First-principles data

Within DFT-HSE06, ZnSn(BO$_3$)$_2$ (space group R$\bar{3}$, #148) is found to have a calculated E$_g$ (direct) of 5.54 eV. Mg$_6$TiO$_8$ (space group Fm$\bar{3}$m, #225) was studied in DFT-HSE06, where its calculated E$_g$ (direct) equals 5.59 eV, its mass density equals 3.57 g/cc and its energy relative to the most stable decomposition products equals 29 meV per atom. Within DFT-HSE06, CuV$_5$O$_{12}$ (space group C2, #5) is found to have a calculated E$_g$ (direct) of 1.77 eV, a mass density of 3.48 g/cc and an energy relative to the most stable decomposition products of 32 meV per atom. Gd$_3$ScO$_6$ (space group Ia$\bar{3}$, #206) was studied in DFT-HSE06, where its calculated E$_g$ (direct) equals 4.92 eV and its calculated E$_g$ (with SOC) equals 4.87 eV. Measurements on BaIn2Sb4 (Pnma) find a band gap of 0.1 eV (approximate). Within r2SCAN+rVV10, BaIn2Sb4 (space group Pnma) is found to have a calculated E$_g$ (direct) of 0.49 eV. MgHgTe$_2$ (space group I$\bar{4}$2d, #122) was studied in DFT-HSE06, where its calculated E$_g$ (direct) equals 1.63 eV. layered Li$_2$Ti$_3$O$_7$ was studied in DFT-HSE06, where its calculated E$_g$ (direct) equals 4.85 eV. Experimentally, Ca2CdP2 (Cmc21) has an optical gap of 1.98 eV (at an unstated temperature, by optical measurements). Ca2CdP2 (space group Cmc21) was studied in DFT-HSE06, where its calculated E$_g$ (direct) equals 2.05 eV and its calculated E$_g$ (with SOC) equals 2.01 eV.